Task: estimate the MACE-MPA-0 (machine-learned potential) result for YMn2Co2 (I4/mmm) (remark: not the ground state).
Answer: mean atomic volume 15.5 Å³/atom

Q: What does GFN1-xTB (tight binding) give for tungsten diselenide (WSe2) (P-6m2) (remark: doubtful: it relaxed to a cell whose proportions differ from the given one's by over 8%)?
A: The mean atomic volume is 20.5 Å³/atom.
Experiment gives WSe2 (P63/mmc) a volume of 20.26 Å³/atom (diffraction).

Q: What does r2SCAN meta-GGA give for BaSbO3 (C2/m) (uniaxial strain ε = +2.25% along [001])?
A: The mean atomic volume is 15.3 Å³/atom.

Task: estimate the r2SCAN meta-GGA result for Cu2CdSnSe3Te (Aem2).
Answer: mean atomic volume 25.9 Å³/atom

Q: What does vdW-DF-C09 give for calcium disulfide (CaS2) (Pna2_1)?
A: The mean atomic volume is 21.9 Å³/atom.

Q: What does rSCAN give for BaCu2GeS4 (I-42m)?
A: The mean atomic volume is 21.4 Å³/atom.
In experiments on BaCu2GeS4 (P31), the volume is 21.65 Å³/atom (diffraction).

Q: What does MACE-MPA-0 (machine-learned potential) give for Ga3AlAsBi3 (Pmm2)?
A: The mean atomic volume is 30.4 Å³/atom.

Task: estimate the WC result for BaTiV2O8 (P-3m1).
Answer: mean atomic volume 15.3 Å³/atom

Task: estimate the DFT-LDA result for L12 FePt3 (biaxial ε∥ = -1.6%, (001) plane) (remark: not the ground state).
Answer: mean atomic volume 13.8 Å³/atom
In experiments on unstrained FePt3 (Pm-3m), the volume is 14.42 Å³/atom (diffraction).

Q: What does r2SCAN meta-GGA give for Ca2Ir4ZnSi3 (P-4m2)?
A: The mean atomic volume is 16.9 Å³/atom.

Task: estimate the PET-MAD-S 1.6 (machine-learned potential) result for Ru2Ni3Al3Si2 (Amm2) (biaxial ε∥ = +3%, (001) plane).
Answer: mean atomic volume 12.5 Å³/atom

Q: What does GGA-PBEsol give for CoCuAl3 (I4mm)?
A: The mean atomic volume is 12.9 Å³/atom.

Q: What does GGA-PBEsol give for B2 IrAl (Pm-3m) (uniaxial strain ε = +2% along [110])?
A: The mean atomic volume is 13.5 Å³/atom.

Task: estimate the GFN1-xTB (tight binding) result for SbB3N4 (Amm2).
Answer: mean atomic volume 11.4 Å³/atom

Q: What does vdW-DF2 give for NbAg2 (Immm)?
A: The mean atomic volume is 19.2 Å³/atom.

Q: What does HSE06 hybrid DFT give for SrCaNI (P-3m1)?
A: The mean atomic volume is 24.8 Å³/atom.

Q: What does GGA-PBEsol give for AuAgGe4P4 (P2/c)?
A: The mean atomic volume is 18.9 Å³/atom.

Q: What does GGA-PBEsol give for Ti2NbCu6 (P6/mmm)?
A: The mean atomic volume is 13.0 Å³/atom.

Q: What does r2SCAN meta-GGA give for Cd5ZnSTe5 (Pmm2)?
A: The mean atomic volume is 32.3 Å³/atom.

Q: What does HSE06 hybrid DFT give for ScBiO4 (Cmmm) (biaxial ε∥ = +1%, (010) plane)?
A: The mean atomic volume is 13.0 Å³/atom.

Task: estimate the GGA-PBEsol result for Zn2CdHg2Se2Te3 (P1) (Cm order with 54% unlike pairs).
Answer: mean atomic volume 29.3 Å³/atom

Task: estimate the MACE-MPA-0 (machine-learned potential) result for TaWMo2C4 (P3m1) (at 4.5 gigapascals).
Answer: mean atomic volume 10.5 Å³/atom

Q: What does r2SCAN meta-GGA give for BaCuO6I (P-31m)?
A: The mean atomic volume is 15.5 Å³/atom.

Task: estimate the HSE06 hybrid DFT result for Pb2TiO4 (I4/mmm) (at 3 GPa).
Answer: mean atomic volume 13.7 Å³/atom

Task: estimate the PET-MAD-S 1.6 (machine-learned potential) result for Sn3ZnTe4 (R-3m).
Answer: mean atomic volume 30.0 Å³/atom

Task: estimate the rev-vdW-DF2 result for Ta2SiSeTe (P3m1) (uniaxial strain ε = +1% along [1-100]).
Answer: mean atomic volume 21.8 Å³/atom

Q: What does AM05 give for AgAlSiSe4 (I-4)?
A: The mean atomic volume is 24.3 Å³/atom.

Task: estimate the GGA-PBEsol result for FeCoSi (Pnma).
Answer: mean atomic volume 10.5 Å³/atom

Task: estimate the HSE06+D3 result for zinc indium selenide (ZnIn2Se4) (R3m) (biaxial ε∥ = +1%, (0001) plane).
Answer: mean atomic volume 26.6 Å³/atom
As measured, unstrained ZnIn2Se4 (I-4) has a volume of 26.60 Å³/atom (diffraction).

Q: What does PET-MAD-S 1.6 (machine-learned potential) give for Lu2Sc6SbAs7 (Imm2) (uniaxial strain ε = -2% along [010])?
A: The mean atomic volume is 21.3 Å³/atom.

Task: estimate the GGA-PBEsol result for CoNiS3 (R-3).
Answer: mean atomic volume 13.9 Å³/atom

Q: What does PBEsol+D3(BJ) give for CeGa (R-3m)?
A: The mean atomic volume is 19.7 Å³/atom.